First-principles data

DD-PBE0 predicts that C₁₆H₈N₂ [P1̄, no. 2] (external pressure of 2 GPa) has a computed smallest direct gap of 2.811 eV.
QSGW gives diyttrium triselenide [P3̄m1, no. 164] ([11̄00]–[0001] shear strain: +2.25%) a computed smallest direct gap of 2.589 eV and a median energy of the optical transitions of 5.579 eV.
Measurements on N2 (Pa-3) find an optical gap of 8.5 eV (film, 6 K, VUV absorption). HSE06+D3 gives elemental nitrogen [R3̄c, no. 167] (external pressure of 2 GPa) a computed smallest direct gap of 8.964 eV.
rev-vdW-DF2 predicts that PtSSe [P3m1, no. 156] ((0001) biaxial strain, ε = -3%) has a computed smallest direct gap of 0.540 eV.
LDA predicts that carbon dioxide [Pnma, no. 62] (external pressure of 1.5 GPa) has a computed smallest direct gap of 6.545 eV.
HSE06 predicts that AlAs₄Ga₅Sb₂ [P3m1, no. 156] ((0001) biaxial strain, ε = +1.2%) has a computed smallest direct gap of 0.241 eV.
PBEsol+SOC predicts that CeCs₂I₆ [Fm3̄m, no. 225] has a computed smallest direct gap of 0.637 eV.
HSE06 predicts that Ba₆O₈Sn [Fm3̄m, no. 225] ((001) biaxial strain, ε = -3%) has a computed smallest direct gap of 2.812 eV and a mean in-plane stress, positive in tension of -5.181 GPa.
HSE06 gives AgBaBiTe₃ [P2₁/m, no. 11] a computed smallest direct gap of 1.371 eV.
GW (G0W0@r2SCAN) gives W3MoO12 [I4mm] (-2.4% uniaxial strain along [100]) a computed smallest direct gap of 1.145 eV and a median energy of the optical transitions of 5.676 eV.
TASK predicts that Ca3YNP2 [Immm] (-0.75% uniaxial strain along [001]) has a computed smallest direct gap of 1.807 eV.
HSE06 gives MgTe₂Zn [Pm, no. 6] a computed smallest direct gap of 2.510 eV.
r2SCAN predicts that HfSeI2 [R3m] has a computed smallest direct gap of 1.865 eV.
r2SCANh predicts that AlGa₂In₃P₃Sb₃ [P31m, no. 157] has a computed smallest direct gap of 0.760 eV.
r2SCAN predicts that AuF₆P [Fm3̄m, no. 225] has a computed smallest direct gap of 1.764 eV.
PBEsol gives lanthanum zirconium oxide pyrochlore a computed smallest direct gap of 3.888 eV.
HSE06+D3(BJ) predicts that BrIN₂Sn₂ [Pmm2, no. 25] has a computed smallest direct gap of 2.105 eV.
In experiments on unstrained MgF2 (P42/mnm), the band gap is 12.4 eV (reflectance). DD-r2SCANH gives rutile magnesium difluoride (under biaxial strain of +3% in the (110) plane, other dimensions fixed) a computed smallest direct gap of 13.22 eV.
HSEsol gives Co₄P₄SSe₃ [R3, no. 146] a computed smallest direct gap of 2.106 eV and a hole mass (harmonic mean over directions) of 0.314 m_e.
HSE06 gives BiCu₂LaO₂Te₂ [Cmm2, no. 35] a computed smallest direct gap of 1.238 eV and a median energy of the optical transitions of 4.298 eV.
DSH predicts that BaMg₂O₇Si₂ [C2/c, no. 15] ((001) biaxial strain, ε = +4.5%) has a computed smallest direct gap of 8.471 eV.
HSE06+D3(BJ) gives In5SbS9 [P31m] a computed smallest direct gap of 2.326 eV.
r2SCAN predicts that BaCd₂Cs₂Te₄ [C2/m, no. 12] has a computed smallest direct gap of 1.876 eV.
HSE06 predicts that CsSe₃ [P1̄, no. 2] (+1.6% [001] uniaxial strain) has a computed smallest direct gap of 1.847 eV.